Compound, Space group, Case, Method, Result, lab value
bismuth indium gallium oxide (BiInGa₂O₆), "P3̄m1, trigonal", -, SevenNet-0+D3(BJ) (machine-learned potential), heat of formation -1.68 eV/atom, -
strontium calcium platinum oxide (Sr₃CaPtO₆), "R3̄c, rhombohedral", -, MACE-MPA-0 (machine-learned potential), lowest ω_opt(Γ) (< 0 if imaginary) 97.18 cm⁻¹, -
La₅N₄Sb, "C2/m, monoclinic", -0.5% biaxial strain in the (010) plane, DFT (PBEsol), density of states within about 0.2 eV of the Fermi energy 0.188 states/eV per atom; strain-induced change in total energy 0.457 meV/atom; average in-plane stress (tensile positive) -0.506 GPa, -
rock-salt AgBr, "Fm3̄m, cubic", -0.5% biaxial strain in the (111) plane, DFT (PBEsol), volume 22.8 Å³ per atom, unstrained AgBr (Fm-3m): volume 24.04 Å³/atom (diffraction)